Calculated properties

With GGA-PBE, we obtain for AsSb3STe2Se3 [Cm] a calculated maximum gap around the Fermi energy of 0.352 eV and a calculated HOMO-LUMO gap of 0.352 eV.

With DFT-LDA, we obtain for a (11$\bar{2}$0)-oriented BInP$_{2}$ surface [P3m1] (3.6 Å thick) a calculated direct band gap of 0.836 eV.

With GGA-PBEsol, we obtain for the Lu-Al compound LuAl$_{3}$ [P6$_{3}$/mmc] a mean atomic volume of 18.1 Å^3/atom.

With HSE06@PBE, we obtain for GeSi$_{5}$ [P3m1] a calculated electronic band gap of 1.12 eV.

With GGA-PBE, we obtain for neutral Va$_\text{Nb}$ in a sheet of niobium disulfide (NbS$_{2}$) (supercell size: 36 atoms) (remark: doubtful) a mean density of states in a window of roughly ±0.4 eV centred on E$_{F}$ of 0.639 states/eV per atom.

With SevenNet-l3i5 (machine-learned potential), we obtain for neutral In$_\text{Cd}$ in α-cadmium indium selenide (28-atom simulation cell, with respect to the elemental phases) a formation energy E$_{f}$ of 0.01 eV.

With r²SCAN, we obtain for the (11-20) surface of Al5PAs3Sb [R3m] (8.1 Å film) a conduction band minimum below the vacuum level of 4.15 eV.

With GGA-PBE, we obtain for neutral Ti$_\text{Ta}$ in titanium tantalum nitride (TiTaN$_{2}$) [P$\bar{3}$m1] (supercell size: 36 atoms) a mean density of states in a window of roughly ±0.4 eV centred on E$_{F}$ of 0.545 states/eV per atom.

Calculations on a nanosheet of SSeSn with HSE yield a calculated electronic band gap of 1.69 eV.

With SevenNet-l3i5 (machine-learned potential), we obtain for neutral Va$_\text{Al}$ (site 2 of 3) in gallium aluminum arsenide (GaAl$_{5}$As$_{6}$) [Pmm2] (24-atom simulation cell, with respect to the elemental phases) a formation energy E$_{f}$ of 2.56 eV.

With optB88-vdW, we obtain for InGaAl5PAs6 [Cm] an electron effective mass of 0.09 m0.

Calculations on AlBGa$_{2}$P$_{4}$ [P$\bar{4}$2m] with GFN1-xTB (tight binding) yield a mean atomic volume of 19.5 Å^3/atom.

Calculations on the (010) face of Ta-W-Mo compound TaWMo [Amm2] (9.0 Å thick) with vdW-DF-cx (remark: doubtful: it includes the strain energy of another functional's geometry) yield a surface energy per unit area of 3.39 J/m^2.

With DFT-LDA, we obtain for Hg$_{2}$STe [P$\bar{4}$m2] a ΔE$_{mix}$ vs. F$\bar{4}$3m HgTe and F$\bar{4}$3m HgS of 31.91 meV atom⁻¹.

With r²SCAN, we obtain for C$_{2}$N$_{3}$NbTi$_{4}$ [R3m] a formation energy per atom of -1.50 eV per atom.

With r²SCAN+rVV10, we obtain for the (010) face of vanadium tungsten silicide (VW$_{3}$Si$_{8}$) [Immm] (11.8 Å thick) a mean density of states in a window of roughly ±0.2 eV centred on E$_{F}$ of 0.503 states/eV per atom.

With r²SCAN+rVV10, we obtain for GeLaNbO$_{8}$Si [I$\bar{4}$m2] a mean atomic volume of 12.3 Å^3/atom.

With GGA-PBE, we obtain for the (10$\bar{1}$0) face of mercury telluride (HgTe) [P3$_{2}$21] (10.9 Å thick) an average distance from each atom to its closest neighbor of 2.753 Å, a film thickness t from the outermost nuclear positions of 10.46 Å and a minimum distance between any two atoms of 2.721 Å.

Calculations on cadmium mercury sulfide (CdHgS$_{2}$) [P$\bar{4}$m2] with r²SCAN yield a lattice parameter a of 4.186 Å and a length of lattice vector c of 5.891 Å.

When SnSe2 (P-3m1) is measured, the band gap is 1.21 eV (1T layered hexagonal (trigonal), 77.6 K, scanning tunneling spectroscopy). Calculations on 1T-SnSe2 [P-3m1] with HSE06@PBE yield a calculated electronic band gap of 0.92 eV.

With r²SCAN, we obtain for HgSSeZn [Pmm2] a calculated maximum gap around the Fermi energy of 0.497 eV and a calculated HOMO-LUMO gap of 0.497 eV.

Calculations on a neutral Sc vacancy in Sc2MgO4 [Fd-3m] (28-atom cell) with r²SCAN yield a net spin magnetization integrated over the cell of 3 Bohr magnetons and a maximum atom-resolved spin moment of 0.439 Bohr magnetons.

Calculations on I$_\text{S}$ in NbS$_{2}$Se$_{2}$W [P$\bar{6}$m2] (1 out of 8) with r²SCAN (remark: doubtful: it includes the strain energy of another functional's geometry) yield an energy of substitution of 1.84 eV.

Calculations on the (111) face of atokite (Pd$_{3}$Sn) (9.2 Å thick) with r²SCAN yield an average distance from each atom to its closest neighbor of 2.794 Å, a film thickness t from the outermost nuclear positions of 6.928 Å and a minimum distance between any two atoms of 2.774 Å.